DFT results

Formula & Space group & Case & Method & Remark & Result & experiment \\
\hline
HfIn₆Sc₄Ti & I4/mmm, No. 139 & +1.5% (001) biaxial strain & DFT-r2SCAN & - & lowest q = 0 optical phonon frequency ν_opt (minus sign if imaginary) 66.52 cm^-1 & - \\
Co₂GeZn₂ & P3̄m1, No. 164 & - & HISS & - & cell volume per atom 13.0 Å³/atom & - \\
Ga₄Mn & Im3̄m, No. 229 & under 2 GPa pressure & LDA+SOC & - & mean density of states in a window of roughly ±0.4 eV centred on E_F 0.514 states/eV per atom; maximum spin magnetic moment on a single atom 0.834 μ_B; largest orbital moment magnitude on any atom 0.003 μ_B & Ga4Mn (cubic PtHg4 type, Im-3m) at ambient pressure: ordered moment = 0.8 μB (for Mn, 1.5 K, neutron powder diffraction) \\
IO₆PbSc & P312, No. 149 & - & DFT-r2SCAN & without LO-TO splitting & highest phonon wavenumber at q = 0 (without LO–TO splitting) 685 cm^-1 & - \\